[PBE] α-NaVO3: volume = 14.9 Å3/atom [measured: NaVO3 (Cc): volume 13.74 Å³/atom (diffraction)]
[BLYP] CaZnOS (P63mc, #186): heat of formation = -1.99 eV/atom
[HSE06+D3] hexagonal P4O10: volume = 13.9 Å3/atom [measured: volume 14.48 Å³/atom (diffraction)]
[HSE06] cubic GaMo4S8: unit-cell edge length a = 9.739 Å [measured: a = 9.73 Å (single crystal, X-ray diffraction)]
[r²SCAN+rVV10] cubic perovskite SrTiO3: second-order elastic constant C33 = 364 GPa, second-order elastic constant C44 = 124 GPa, second-order elastic constant C66 = 124 GPa [measured: C44 120.8 GPa (cubic perovskite, single crystal, 295 K, resonant ultrasound spectroscopy)]
[vdW-DF3-opt2] α-VIr (Cmmm): heat of formation = -0.54 eV/atom
[r2SCAN] PrScO3 (Pnma, #62): unit-cell edge length a = 5.806 Å, b-axis length = 8.051 Å, c = 5.613 Å [measured: a = 5.78, b = 8.025, c = 5.608 Å (diffraction, on the paper's own axes)]
[RPBE] LaIn3 (Pm-3m, #221): volume = 28.6 Å3/atom